DFT results

With PET-OMat-S (machine-learned potential), we obtain for a (110) slab of tetragonal MnFe2Co (P4mm) (thickness t = 5.9 Å) a surface energy σ of 2.45 J/m^2. Calculations on a (001) slab of cubic cadmium(II) selenide (CdSe) (Fm-3m) (thickness t = 14.2 Å) with PBEsol yield an electron work function of 5.00 eV. Calculations on a neutral N vacancy (V_N) (site 4 of 4) in monoclinic Sc5InN6 (P2/m) (simulation box of 24 atoms) with mBJ yield a computed electronic gap between occupied and empty levels of 0.000 eV. With PBEsol, we obtain for a neutral Zn vacancy (V_Zn) in rhombohedral ordered Mg0.5Zn0.5O (R-3m) (28-atom supercell under -3% (0001) biaxial strain ({111} of the parent cubic lattice)) (remark: doubtful: the moment doesn't fit the electron count, so bands are partly filled on this k-mesh) a total magnetization of the cell of 0.795 μB and a largest on-site spin moment of 0.052 μB. With SevenNet-0 (machine-learned potential), we obtain for tetragonal LiLaSb2 (P4/nmm) a heat of formation of -0.92 eV/atom. Calculations on hexagonal PtPb (P63/mmc) with SevenNet-l3i5 (machine-learned potential) yield an atomic volume of 23.3 Å³ per atom. When it is measured, the volume is 21.49 Å³/atom (diffraction). With PBE, we obtain for a (100) slab of η2-AlCu (thickness t = 13.9 Å) a density of states N(E) averaged over approximately EF ± 0.2 eV of 0.277 states/eV per atom. Calculations on the (010) surface of TiMoSi2 (P21/m) (8.0 Å film) with PBEsol yield a density of states N(E) averaged over approximately EF ± 0.2 eV of 0.811 states/eV per atom.